First-principles data

When Al1 Rh1 (P3m1) is calculated with GGA-PBEsol, the resistivity times mean free path, ρλ (along c) is 20.59 10⁻¹⁶ Ω m². Measurements on Au5Sn (R32) find a volume of 17.88 Å³/atom (diffraction). We ran MACE-MPA-0 (machine-learned potential) on ζ′-Au5Sn and found that its volume is 19.0 Å³ per atom. When Ag1 Fe3 (Pm-3m) is calculated with MACE-MPA-0 (machine-learned potential), the volume is 13.5 Å³ per atom. We ran DFT-LDA on I1 P1 Sr2 (R-3m) and found that its volume is 32.1 Å³ per atom.